Computed values

Nb5Mo (P4/mmm) was studied in r²SCAN, where its resistivity from phonons at 300 K (in the basal plane) equals 15.52 μΩ cm, its resistivity from phonons at 300 K (along c) equals 21.17 μΩ cm, its electron-phonon coupling constant λ equals 0.956 and its electrons' mean free path at 300 K equals 3.734 nm.
Mg2Sr (I4_1/amd, #141) was studied in r2SCAN+SOC, where its density of states within about 0.4 eV of the Fermi level equals 0.714 states/eV per atom.
Within optB86b-vdW, MgCdZn2S4 (Cm) is found to have a hole mass (harmonic mean over directions) of 0.435 m_e.
Within r²SCAN, MgZn3Se3Te (P3m1, #156) (remark: without LO-TO splitting) is found to have a top optical phonon of 306 cm⁻¹.
Al4NAs2Bi (I-4, #82) was studied in GGA-PBEsol, where its lowest optical phonon at the zone centre (negative if imaginary) equals 79.50 cm⁻¹.
Within r²SCAN, Hg3Te2Cl2 (I213) is found to have a theoretical smallest direct gap of 2.359 eV. As measured, it has a smallest direct gap of 2.82 eV (295 K, absorption edge).
Within r2SCAN+D3(BJ), Ti3S3Se2Te (R3, #146) (+2.4% [0001] uniaxial strain) is found to have a lowest optical phonon at the zone centre (negative if imaginary) of 101.3 cm⁻¹.
wurtzite GaN (P63mc) (+1.2% uniaxial strain along [11-20]) was studied in G0W0+BSE, where its refractive index at 589 nm with excitons equals 2.532. When unstrained GaN (wurtzite, P63mc) is measured, the refractive index is 2.3 (300 K).
Within TM, HfPtS2Se2 (C2/m, #12) (remark: doubtful: the gap is so narrow that the bands may be inverted) is found to have a hole mass (harmonic mean over directions) of 0.430 m_e.
Within PET-OMat-S (machine-learned potential), Pb3Sn2SeTe4 (R-3m, #166) (remark: without LO-TO splitting) is found to have a top optical phonon of 137 cm⁻¹.
Hf2NbAu (P4/mmm, #123) was studied in PET-MAD-S 1.6 (machine-learned potential), where its shear modulus (Hill average) equals 38.51 GPa, its Young's modulus (Hill average) equals 104.9 GPa, its elastic constant C11 equals 149.6 GPa, its elastic constant C12 equals 134.6 GPa, its elastic constant C13 equals 100.4 GPa and its elastic constant C33 equals 171.3 GPa.
Within MS-B86bl, RhCuTe4 (P2/m, #10) (remark: doubtful: it includes the strain energy of another functional's geometry) is found to have an energy of formation of -0.26 eV per atom.
Sn5GeSi3C3 (Cm, #8) ((010) plane strained biaxially by -1%) was studied in GGA-PBEsol, where its volume equals 20.0 Å³ per atom.
GaAs (P4_2/mnm, #136) was studied in r²SCAN, where its density equals 5.002 g/cm³, its mean distance to the nearest neighbour equals 2.437 Å, its lattice constant a equals 6.920 Å, its lattice constant c equals 4.011 Å and its mean distance from Ga to its 4 nearest neighbours equals 2.459 Å. When GaAs (zincblende, F-43m) is measured, the density is 5.316 g/cm³ (300 K).
BaZnGa (C2/m) was studied in HSE (remark: doubtful: it relaxed to a cell whose proportions differ from the given one's by over 8%), where its density of states within about 0.2 eV of the Fermi level equals 0.527 states/eV per atom.
Pt5Li (C2/m) was studied in GGA-PBEsol, where its density of states within about 0.2 eV of the Fermi level equals 0.905 states/eV per atom, its shear modulus (Hill average) equals 92.50 GPa, its Young's modulus (Hill average) equals 244.4 GPa, its Poisson's ratio (Hill average) equals 0.321, its longitudinal speed of sound in a polycrystal equals 4.326 km/s and its transverse speed of sound in a polycrystal equals 2.219 km/s.
Hf2ZrTiN4 (P3m1, #156) was studied in r²SCAN, where its lattice constant a equals 3.107 Å, its lattice constant c equals 10.74 Å, its density equals 10.21 g/cm³ and its mean distance to the nearest neighbour equals 2.228 Å.
Within DFT-LDA, CuAu-I Ga0.5Al0.5As ((100) plane strained biaxially by -0.75%) is found to have a volume of 22.3 Å³ per atom.
Within PET-MAD-S 1.6 (machine-learned potential), Si4C3Ge (Pmm2) (+2% biaxial strain in the (001) plane) is found to have an energy relative to the unstrained cell of 9.087 meV/atom and a mean in-plane stress, positive in tension of 5.740 GPa.
Fe3PbSi2 (P-6m2, #187) was studied in HSE, where its lowest optical phonon at the zone centre (negative if imaginary) equals 103.2 cm⁻¹.
BiSO (I4/mmm) was studied in GGA-PBEsol, where its energy of formation equals -0.88 eV per atom.
rhombohedral AlF3 was studied in r²SCAN, where its energy of formation equals -3.83 eV per atom. Measurements on AlF3 (R-3c) find a formation enthalpy of -1510.4 kJ/mol (single crystal, 298.15 K, fluorine combustion calorimetry).
Within r²SCAN, AlCu (P6/mmm, #191) (+1.2% [1-100] uniaxial strain) (remark: doubtful: the k-mesh, or the interpolation on it, may be too coarse) is found to have a lattice constant c of 4.136 Å.
orthorhombic tridymite (SiO2) (C222_1, #20) was studied in r²SCAN, where its volume equals 14.9 Å³ per atom. Measurements on SiO2 (C2221) find a volume of 15.08 Å³/atom (diffraction).
TiSnTaS6 (P3m1) was studied in rVV10, where its density of states within about 0.2 eV of the Fermi level equals 0.339 states/eV per atom.
Within GGA-PBEsol, ScNbMoGa (P4mm, #99) ((110) plane strained biaxially by -0.5%) is found to have a density of states within about 0.2 eV of the Fermi level of 0.690 states/eV per atom, a mean Fermi velocity of 3.104 10⁵ m/s, an energy relative to the unstrained cell of 0.597 meV/atom and a mean in-plane stress, positive in tension of -1.086 GPa.
In3Ga3As2P4 (Pmm2, #25) was studied in PET-OMAD-S (machine-learned potential), where its bulk modulus equals 66 GPa.
Within HSE12s, InFeNAs (R3m, #160) is found to have a net moment of 1.01 μB per atom.
Tl2GeClBr3 (Immm, #71) was studied in GGA-PBEsol, where its energy of formation equals -0.83 eV per atom.
Sc2SbSe (P-6m2) was studied in r²SCAN, where its density of states within about 0.2 eV of the Fermi level equals 0.453 states/eV per atom, its mean Fermi velocity equals 4.415 10⁵ m/s, its Drude plasma energy (mean over directions) equals 3.306 eV, its Drude plasma energy (in the basal plane) equals 3.143 eV, its Drude plasma energy (along c) equals 3.608 eV and its resistivity times mean free path, ρλ (mean over directions) equals 20.87 10⁻¹⁶ Ω m².
In2AlAsSb2 (P3m1, #156) was studied in r²SCAN (remark: without LO-TO splitting), where its top optical phonon equals 344 cm⁻¹.
HgMg5S4Te2 (R3, #146) was studied in HSE, where its density equals 3.687 g/cm³, its mean distance to the nearest neighbour equals 2.514 Å, its lattice constant a equals 7.325 Å, its lattice constant c equals 20.52 Å and its mean distance from the Mg site to its 4 nearest neighbours equals 2.581 Å.